Crystal & Symmetry & Case & Functional & Remark & Result & experimental value \\
\hline
MgCdO2 & R-3m & - & PET-OMAD-S (machine-learned potential) & - & bulk modulus B$_0$ 144 GPa & - \\
CsBeBrCl$_2$ & Cc & -1.2% axial strain in the [100] direction & DFT (r2SCAN) & - & unit-cell edge length a 7.335 Å; lattice parameter b 14.13 Å; lattice constant c 6.005 Å; D$_{calc}$ 3.124 g/cm^3; mean nearest-neighbour distance 2.343 Å; d$_{min}$(Cs–first shell) 3.546 Å & - \\
rocksalt ZrN & - & -1.5% axial strain in the [111] direction & TPSS & - & density of electronic states g(E) within roughly 0.2 eV on either side of the Fermi level 0.327 states/eV per atom; ⟨v$_F$⟩ 10.15 10⁵ m/s & - \\
Ba2FeSbO6 & Fm-3m & - & DFT (r2SCAN) & not the ground state & volume 13 A^3/atom & - \\
SrIr$_2$O$_6$ & P$\bar{3}$1m & +3.6% [11$\bar{2}$0]/[1$\bar{1}$00] shear strain & BLYP & - & net spin moment 0.1 Bohr magnetons per atom & - \\
Sn3SeS5 & P3m1 & - & mTASK & - & calculated lowest direct bandgap 2.251 eV & - \\
Au$_2$SnSTe$_2$ & P3m1 & fixed In$_2$SnSTe$_2$ cell & DFT (PBEsol) & doubtful: a control may not isolate what it is meant to, or may not be quite as described; without LO-TO splitting & ω$_{max}$(Γ) 157 cm-1 & - \\
Rh$_3$Ru & Pm$\bar{3}$m & fixed Rh$_3$Co cell & hybrid DFT (HSE06) & - & density of electronic states g(E) within roughly 0.2 eV on either side of the Fermi level 0.863 states/eV per atom; ⟨v$_F$⟩ 6.545 10⁵ m/s & - \\
Na$_2$YScSe$_4$ & P2/m & - & MACE-MPA-0 (machine-learned potential) & - & formation enthalpy -1.7 eV/atom & - \\
ScLu$_2$TaO$_7$ & Cmcm & - & DFT (r2SCAN) & - & formation enthalpy -3.6 eV/atom & - \\
Pb$_3$Sn$_3$S$_2$Se$_4$ & P$\bar{3}$m1 & - & SG4 & doubtful: the k-points may have missed a band edge, or a crossing of bands & calculated lowest direct bandgap 0.353 eV & - \\
CaPtCu$_2$ & R3m & fixed CaNiCu$_2$ cell & PBEsol+SOC & - & density of electronic states g(E) within roughly 0.2 eV on either side of the Fermi level 0.399 states/eV per atom & - \\
Lu10CuAu & I4/mmm & +2.4% uniaxial strain along [001], other dimensions held & hybrid DFT (HSE06) & - & calculated energy gap 0.0 eV & - \\
SrAg2Te2 & P-3m1 & - & DFT (PBEsol) & - & lowest zone-center optical phonon frequency (negative if imaginary) 31.91 cm-1 & - \\
MgYCu$_2$ & P4/mmm & - & SCAN & doubtful: it includes the strain energy of another functional's geometry & formation enthalpy -0.2 eV/atom & - \\
Ruddlesden-Popper Sr$_3$Fe$_2$O$_6$ & - & +4.5% [001]/[110] shear strain & HISS & not the ground state & net spin moment 0.9 Bohr magnetons per atom & - \\
Zr$_2$Fe$_2$Sn & Cmmm & - & DFT (PBEsol) & - & D$_{calc}$ 7.927 g/cm^3; mean nearest-neighbour distance 2.484 Å; unit-cell edge length a 3.568 Å; lattice parameter b 13.14 Å; lattice constant c 3.688 Å; average distance from the Fe site to its 9 nearest neighbors 2.600 Å & - \\
LaAg4Zn & Cmmm & - & MACE-MPA-0 (machine-learned potential) & without LO-TO splitting & ω$_{max}$(Γ) 175 cm-1 & - \\
beta-As2Te3 & R-3m & -0.8% biaxial strain in the (0001) plane & r²SCAN+rVV10 & - & volume 28 A^3/atom & unstrained As2Te3 (C2/m): volume = 28.47 Å³/atom (diffraction) \\
K$_2$BaMo$_2$O$_8$ & R$\bar{3}$m & +2% axial strain in the [1$\bar{1}$00] direction & DFT (PBEsol) & - & lowest zone-center optical phonon frequency (negative if imaginary) -42.50 cm-1; mean high-frequency relative permittivity 3.110; directionally averaged long-wavelength refractive index 1.763 & - \\
wurtzite BN & - & -2.4% axial strain in the [11$\bar{2}$0] direction & PBEsol on HSE06 bands with spin–orbit coupling & - & direction-averaged μ$_e$ at 300 K 2819 cm²/Vs; electron mobility parallel to the applied stress at 300 K 2949 cm²/Vs; μ$_n$ (⊥ stress, avg., 300 K) 2753 cm²/Vs; hole mobility μ$_h$ at 300 K (averaged over directions) 839.7 cm²/Vs; longitudinal hole mobility μ$_h$ (along the stress, T = 300 K) 1584 cm²/Vs; average hole mobility perpendicular to the stress at 300 K 467.8 cm²/Vs & BN (cubic, F-43m): hole mobility = 500 cm²/(V s) (300 K, p-type, acceptor concentration 5e18 cm-3); unstrained BN (cubic, F-43m): electron mobility = 200 cm²/(V s) (300 K) \\
Ti$_2$AgAl$_3$ & Cmmm & - & hybrid DFT (HSE06) & - & density of electronic states g(E) within roughly 0.2 eV on either side of the Fermi level 0.282 states/eV per atom; Voigt–Reuss–Hill shear modulus 74.15 GPa; Young's modulus (Voigt–Reuss–Hill average) 183.6 GPa; Poisson's ratio (Voigt–Reuss–Hill average) 0.238; v$_L$ (polycrystal) 6.632 km s⁻¹; transverse wave speed c$_T$ in a polycrystalline solid 3.890 km s⁻¹ & - \\
Zn$_2$SbTe & P$\bar{6}$m2 & - & DFT (PBEsol) & doubtful & ⟨v$_F$⟩ 8.857 10⁵ m/s & - \\
ordered Mg$_{0.5}$Hg$_{0.5}$Te & I$\bar{4}$2d & - & DFT (r2SCAN) & without LO-TO splitting & ω$_{max}$(Γ) 255 cm-1 & - \\
CsIrS2 & P63/mmc & - & TPSS & doubtful: it includes the strain energy of another functional's geometry & formation enthalpy -0.6 eV/atom & - \\
Ag$_2$CdGeS$_4$ & I$\bar{4}$ & (001) plane strained biaxially by +1.5% & MACE-MPA-0 (machine-learned potential) & without LO-TO splitting & ω$_{max}$(Γ) 330 cm-1 & - \\
wurtzite BP & P63mc & +1% biaxial strain in the (10-10) plane & DFT (r2SCAN) & - & elastic strain energy 3.186 meV per atom; mean biaxial stress (tension positive) 4.492 GPa & - \\
In$_4$NPAs$_2$ & Amm2 & - & hybrid DFT (HSE06) & - & formation enthalpy -0.1 eV/atom & - \\
ScAuAg & I4mm & -2% axial strain in the [110] direction & r²SCAN+SOC & - & density of electronic states g(E) within roughly 0.2 eV on either side of the Fermi level 0.340 states/eV per atom; ⟨v$_F$⟩ 5.667 10⁵ m/s; elastic strain energy 4.357 meV per atom; σ (uniaxial, tension positive) -3.835 GPa & - \\
zinc-blende GaN & F-43m & - & hybrid DFT (HSE06) & - & volume 11 A^3/atom & GaN (P63mc): volume = 11.52 Å³/atom (diffraction) \\
Ta$_2$Mo & Fmmm & - & DFT (PBEsol) & - & bulk modulus B$_0$ 227 GPa & - \\
Li$_6$PO$_5$F & F$\bar{4}$3m & - & BLYP & doubtful & harmonic mean of the directional hole effective masses 4.338 m_0 & - \\